We ran TASK on CO2 (carbon dioxide) in No. 136 and found that its average electron effective mass is 2.36 m_e.
We ran vdW-DF2 on IrNi4 in No. 71 and found that its N(E) within ~0.2 eV of EF is 1.869 states/eV per atom, its spin polarization near the Fermi level is -31.29 % and its maximum local spin moment is 0.621 μB.
We ran r2SCAN meta-GGA on La3Cu in No. 62 and found that its ΔHf is -0.07 eV per atom.
When Bi2MoO6 in No. 41 is calculated with r2SCANh, the calculated minimum direct energy gap is 2.924 eV.
We ran r2SCAN meta-GGA on TaTiNbMo3 in No. 11 and found that its cell volume per atom is 16.5 Å3/atom.
When SrTaNO2 in No. 46 (-3% biaxial strain parallel to (001)) is calculated with SevenNet-l3i5 (machine-learned potential), the cell volume per atom is 13.0 Å3/atom.
When VMo3B4 in P-1 is calculated with PET-OMAD-S (machine-learned potential), the cell volume per atom is 9.9 Å3/atom.
When Sn4Pb2Se3Te3 in P2/m (at 2 GPa) is calculated with PET-OMat-S (machine-learned potential), the cell volume per atom is 29.7 Å3/atom.
We ran HSE06+D3(BJ) on Lu2S3 in Pnma (on the lattice of Sb2S3) (remark: doubtful) and found that its k at 589 nm is 0.000.
When Co13Ir3 in No. 123 is calculated with HSE06 hybrid DFT (remark: doubtful: it includes the strain energy of another functional's geometry), the ΔHf is -0.24 eV per atom.
When Ga2Al2NAs3 in No. 115 is calculated with DFT-LDA, the cell volume per atom is 19.2 Å3/atom.
We ran r2SCAN meta-GGA on Mg2Hg3ZnS6 in No. 156 and found that its directionally averaged hole effective mass (harmonic mean) is 0.388 m_e.
When SrSc2S4 in No. 97 is calculated with PET-MAD-S 1.6 (machine-learned potential) (remark: doubtful: the cell is unstable against strain in DFT), the C11 is 57.21 GPa, the C12 is 12.80 GPa, the C13 is 12.37 GPa, the C33 is 126.2 GPa and the C44 is -1.31 GPa.
We ran r2SCAN meta-GGA on Ca3Mg2Ge4 in No. 12 and found that its N(E) within ~0.2 eV of EF is 0.240 states/eV per atom.
When Nb7Mo in No. 123 ((110) biaxial strain, ε∥ = +1.5%, ε⊥ = 0) is calculated with optB86b-vdW, the N(E) within ~0.2 eV of EF is 1.378 states/eV per atom.
When SiSn in I-4 (+0.8% biaxial strain in the (001) plane) is calculated with GLLB-SC, the directionally averaged hole effective mass (harmonic mean) is 0.128 m_e.
We ran r2SCAN meta-GGA on BaAg2SiO3Se in No. 35 (-1% biaxial strain parallel to (100)) and found that its average electron effective mass is 0.34 m_e.
We ran SevenNet-0 (machine-learned potential) on SrGeF6 (strontium hexafluorogermanate) in No. 148 and found that its lowest optical-branch frequency at the BZ center (negative for an imaginary mode) is 71.66 1/cm.
When K2Li2HfS4 in C2/m is calculated with DFT (PBEsol) (remark: doubtful), the directionally averaged hole effective mass (harmonic mean) is 0.677 m_e.
In experiments on TaS2 (Fmm2), the volume is 35.06 Å³/atom (diffraction). When TaS2 (tantalum(IV) sulfide) in No. 136 is calculated with rVV10, the cell volume per atom is 20.7 Å3/atom.
We ran MACE-MPA-0 (machine-learned potential) on NiPd2Sn4 in No. 8 and found that its lowest optical-branch frequency at the BZ center (negative for an imaginary mode) is 69.22 1/cm.
When Mg2Hg2SeTe3 in No. 156 is calculated with DFT (PBEsol), the ΔHf is -0.49 eV per atom.
We ran r2SCAN meta-GGA on Hf2TiO5 in No. 36 (4 GPa) and found that its largest Hf–ligand distance in the first coordination shell is 2.216 Å and its volume change is -2.451 %.
When GeSb4Se7 in No. 164 is calculated with r2SCANh (remark: doubtful), the calculated band gap Eg is 0.51 eV.